With rev-vdW-DF2, we obtain for HfTa2 [P-6m2] a density of states within about 0.2 eV of the Fermi energy of 1.132 states/eV per atom and a mean carrier speed at the Fermi energy of 3.586 10⁵ m/s. Calculations on LaPd2Ga [P63/mmc] (on the lattice of ScPd2Ga) with r2SCAN meta-GGA yield a density of states within about 0.2 eV of the Fermi energy of 0.423 states/eV per atom. With HISS, we obtain for Mn2Ge [P6_3/mmc] (under +3% shear between [0001] and [11-20]) a density of states within about 0.2 eV of the Fermi energy of 0.458 states/eV per atom, a spin polarization P close to the Fermi level of -39.06 % and a maximum site-projected spin moment of 4.502 Bohr magnetons. Calculations on Pd2GeSi [Fm-3m] with DFT-LDA yield a density of states within about 0.2 eV of the Fermi energy of 0.389 states/eV per atom and a mean carrier speed at the Fermi energy of 8.449 10⁵ m/s. With r2SCAN meta-GGA, we obtain for Ag2ZnPbS4 [I-42m] (external pressure of 3 GPa) a density of states within about 0.2 eV of the Fermi energy of 0.079 states/eV per atom. With HSE06 hybrid DFT, we obtain for ZrNiSi [C2/m] a density of states within about 0.2 eV of the Fermi energy of 0.488 states/eV per atom. Calculations on Zr3RhPd2Al3 [P-62m] with r2SCAN-L yield a density of states within about 0.2 eV of the Fermi energy of 0.624 states/eV per atom. With r2SCAN meta-GGA, we obtain for CaNiPd [Imma] a density of states within about 0.2 eV of the Fermi energy of 0.697 states/eV per atom, a direction-averaged Drude plasma frequency of 3.291 eV and a mean ρ0 × λ over crystal directions of 14.34 10⁻¹⁶ Ω m². Calculations on Ge2Si3C3 [P3m1] (+3% shear strain between [11-20] and [1-100]) with r2SCAN+SOC yield a density of states within about 0.2 eV of the Fermi energy of 0.211 states/eV per atom, an E(ε) − E(0) of 4.129 meV per atom and a shear stress σs of 3.419 GPa. With PBEsol+SOC, we obtain for LaMnGe [P4/nmm] a density of states within about 0.2 eV of the Fermi energy of 0.815 states/eV per atom, a maximum site-projected spin moment of 1.996 Bohr magnetons and a largest magnitude of the atomic orbital moment μL of 0.015 Bohr magnetons. As measured, it has an ordered moment of 3.58 μB (for Mn, 2 K, neutron powder diffraction). Calculations on CaZrGa [P4/nmm] with vdW-DF3-opt2 yield a density of states within about 0.2 eV of the Fermi energy of 0.816 states/eV per atom. With DFT-LDA, we obtain for W3S2Se4 [P3m1] (using the Pt3S2Se4 cell parameters) a density of states within about 0.2 eV of the Fermi energy of 0.550 states/eV per atom.